Calculated properties

We ran PBE+U on Cr2CaSrF10 (I4/mmm, #139) and found that its formation energy is -3.32 eV/atom.
When D019 trititanium aluminide is calculated with SevenNet-l3i5 (machine-learned potential), the formation energy is -0.33 eV/atom. In experiments on Ti3Al (P63/mmc), the formation enthalpy is -100 kJ/mol, or -0.26 eV/atom.
When BC2O (Pmm2, #25) is calculated with GGA-PBE (remark: doubtful: it includes the strain energy of another functional's geometry), the formation energy is -0.25 eV/atom.
When AgCuSn (I4/mmm) is calculated with GGA-PBE (remark: doubtful: it includes the strain energy of another functional's geometry), the formation energy is 0.06 eV/atom.
When Ga8Se5S3 (P3m1, #156) is calculated with MACE-MPA-0+D3(BJ) (machine-learned potential), the formation energy is -0.64 eV/atom.
We ran PBE+D3 on rock-salt indium(III) arsenide (Fm-3m, #225) and found that its formation energy is -0.07 eV/atom. In the lab, InAs (F-43m) shows a formation enthalpy of -58.6 kJ/mol (298 K).
When Ba2SbNbTe6 (P-3m1, #164) is calculated with GGA-PBEsol, the formation energy is -0.69 eV/atom.
When lacunar spinel GaV4S8 (F-43m, #216) is calculated with r²SCAN, the formation energy is -1.14 eV/atom.
We ran PET-MAD-S 1.6 (machine-learned potential) on Ga2Na2Se3Te (P3m1, #156) (remark: doubtful: it includes the strain energy of another functional's geometry) and found that its formation energy is -0.74 eV/atom.
We ran MACE-MPA-0 (machine-learned potential) on diiron silicide (Fe2Si) (P63/mmc, #194) and found that its formation energy is -0.31 eV/atom. When Fe2Si (phase not stated) is measured, the formation enthalpy is -77.9 kJ/mol.
We ran PBE+D3(BJ) on Nb2TiSnS8 (P3m1, #156) and found that its formation energy is -1.03 eV/atom.
We ran GGA-PBE on CoTb2Ge2 (C2/m, #12) and found that its formation energy is -0.74 eV/atom.
We ran GGA-PBE on AgW2 (P-3m1, #164) and found that its formation energy is 0.56 eV/atom.
We ran GGA-PBE on NbLaBa2O6 (Fm-3m, #225) (remark: doubtful: it includes the strain energy of another functional's geometry) and found that its formation energy is -3.10 eV/atom.
When ZrSi7C4Ge4 (P3m1) is calculated with PET-MAD-S 1.6 (machine-learned potential) (remark: doubtful: it includes the strain energy of another functional's geometry), the formation energy is 0.19 eV/atom.
When Ti2CaBaO6 (Pm, #6) is calculated with SevenNet-l3i5 (machine-learned potential) (remark: doubtful), the formation energy is -3.08 eV/atom.
We ran GGA-PBE on ZrHfN2 (C2/m, #12) (ordered, space group C2/m) (remark: doubtful: it includes the strain energy of another functional's geometry) and found that its formation energy is -1.85 eV/atom.
When AlGa2InSb4 (Pmm2, #25) is calculated with r²SCAN (remark: doubtful: it includes the strain energy of another functional's geometry), the formation energy is -0.23 eV/atom.
When Hf2Pd3AlCl2 (I-4m2) is calculated with optB88-vdW (remark: doubtful: it includes the strain energy of another functional's geometry), the formation energy is -0.97 eV/atom.
When CdZnSe2 (P63mc) is calculated with PET-MAD-S 1.6 (machine-learned potential), the formation energy is -0.79 eV/atom.
We ran TPSS on ZrSSe (P3m1) (remark: doubtful: it includes the strain energy of another functional's geometry) and found that its formation energy is -1.49 eV/atom.
When TaTiAlO6 (P42nm, #102) is calculated with LAK (remark: doubtful: it includes the strain energy of another functional's geometry), the formation energy is -3.32 eV/atom.
When C3Si5 (C2/c, #15) is calculated with PET-OMAD-S (machine-learned potential), the formation energy is 0.11 eV/atom.
We ran MACE-MPA-0 (machine-learned potential) on SiSn (Pm-3m) and found that its formation energy is 0.46 eV/atom.